Simulation summary

crystal, space group, case, theory, remark, result, experiment
orthorhombic InGa2AlSb4, Amm2, "-3% biaxial strain parallel to (100), zero out-of-plane strain", r2SCAN, without LO-TO splitting, highest phonon wavenumber at q = 0 (without LO–TO splitting) 337 cm-1, -
hexagonal Ta4Co3, P6/mmm, -, HSE06, doubtful: it includes the strain energy of another functional's geometry, heat of formation 0.12 eV per atom, -
γ-Si3N4, Fd-3m, +2% (111) biaxial strain, PBEsol, -, volume 8.6 Å³/atom, "unstrained Si3N4 (P63/m): volume 10.40 Å³/atom (295 K, diffraction)"
tetragonal NiPtAl2, P4/mmm, uniaxial strain ∥ [001]: -1.6%, r2SCAN, -, "density of states within about 0.2 eV of the Fermi energy 0.389 states/eV per atom; avg. Fermi velocity v_F 7.073 10⁵ m/s; energy difference ΔE with respect to the unstrained lattice 0.904 meV per atom; σ (uniaxial, tension positive) -0.770 GPa", -
Hf4C2SiSn, P-6m2, -, WC, -, density of states within about 0.2 eV of the Fermi energy 0.318 states/eV per atom, -
Pd7Sb, Fm-3m, -, rev-vdW-DF2, -, computed VBM–CBM gap 0.00 eV, -
rhombohedral Al4C3, -, -, PBEsol, -, computed VBM–CBM gap 1.24 eV, "band gap 2.3 eV (single crystal, optical absorption)"
tetragonal In2NiCu, P4/mmm, -, LDA, -, volume 15.2 Å³/atom, -
MgCdHg3O5, P1, -, r2SCAN+rVV10, -, conduction-band effective mass 0.33 m_0, -
Laves phase CsBi2, Fd-3m, -, PBEsol, -, volume 37.3 Å³/atom, -
monoclinic HgPb2Cl4, C2/m, -, vdW-DF2, -, heat of formation -1.23 eV per atom, -
monoclinic POFCl2, P21/c, -, MACE-MPA-0+D3(BJ) (machine-learned potential), -, lowest zone-center optical phonon frequency (negative if imaginary) 37.18 cm-1, -
tetragonal Zr5Co4Cu, P4/mmm, -, r2SCAN, -, volume 16.1 Å³/atom, -
rhombohedral CdZn4O5, R3m, -, r2SCAN+D4, -, computed lowest direct bandgap 0.591 eV, -
orthorhombic In3Ga2AlAs6, C222, -, r2SCAN+D3(BJ)-ATM, -, conduction-band effective mass 0.05 m_0, -
MgZn5S4Te2, Cm, on the lattice of CdZn5S4Te2, r2SCAN, -, lowest zone-center optical phonon frequency (negative if imaginary) 47.40 cm-1; mean clamped-ion dielectric constant 5.907; mean long-wavelength refractive index 2.430, -